[r2SCAN] IGZO (InGaZnO4) (R3m), uniaxial strain ε = -3% along [0001]: energy relative to the unstrained cell = 6.257 meV/atom, uniaxial stress, positive in tension = -5.599 GPa
[r2SCAN] hexagonal close-packed technetium, uniaxial strain ε = +1.2% along [1-100]: volume = 14.3 Å³ per atom [experiment: unstrained Tc (P63/mmc): volume = 14.30 Å³/atom (diffraction)]
[PBE] MgZnO2 (R3m), ε_biax = +3% in the (0001) plane: volume = 12.8 Å³ per atom
[revPBE] Al4SbAs2P (P-42m), lattice parameters set to Ga4SbAs2P values: calculated smallest direct gap = 0.677 eV
[LDA] La2ScAlO6 (P4/mmm): elastic constant C13 = 106.7 GPa, elastic constant C33 = 397.7 GPa, elastic constant C44 = 88.75 GPa
[PBE] WTe2, sheet: ionization potential = 4.69 eV
[PBE] half-Heusler DyNiSb: net magnetic moment = 1.65 μB per atom
[PBEsol] BaSnO2S (P4/mmm), at p = 4 GPa: lattice constant a = 4.194 Å, lattice constant c = 4.884 Å, density = 6.188 g/cm³, mean distance to the nearest neighbour = 2.340 Å, shortest distance from Ba to its first shell of neighbours = 2.965 Å, longest distance from Ba to its first shell of neighbours = 3.219 Å